Sr2Ru4Si2AsP (Amm2)
functional: MS1
calculated band-gap energy: 0.00 eV

CO2 (C2)
functional: DD-PBE0
calculated band-gap energy: 12.27 eV

V2Sn (I4/mmm), -1% biaxial strain in the (100) plane
functional: DFT (PBEsol)
calculated band-gap energy: 0.00 eV

MgLu3C (Pm-3m), on the lattice of MgY3C
functional: vdW-DF-cx
calculated band-gap energy: 0.00 eV

Cs2InBiI6 (R-3)
functional: HSE06 hybrid DFT
calculated band-gap energy: 1.08 eV

AgHfPO5 (C2/c)
functional: r2SCAN+D3(BJ)
calculated band-gap energy: 3.36 eV

Lu3ScB8 (P6/mmm), +2% biaxial strain parallel to (11-20)
functional: HSE06 hybrid DFT
calculated band-gap energy: 0.00 eV

Pb3Zn3SeTe5 (P3m1), pressurized to 1.5 GPa
functional: SOGGA
calculated band-gap energy: 0.00 eV

Cd4MgSe2Te3 (R3m)
functional: HSE06 hybrid DFT
calculated band-gap energy: 1.14 eV

rutile VO2, same cell size and shape as CrO2
functional: SCAN
calculated band-gap energy: 0.00 eV
measured: unstrained VO2 (P21/c): band gap 0.6 eV

ZnBr2 (P-3m1)
functional: HSE06+D3
calculated band-gap energy: 4.52 eV

LiNaZnS2 (C2/c)
functional: HSE06 hybrid DFT
calculated band-gap energy: 3.89 eV
measured: LiNaZnS2 (alloy, P-3m1): band gap 3.41 eV (UV-Vis transmission)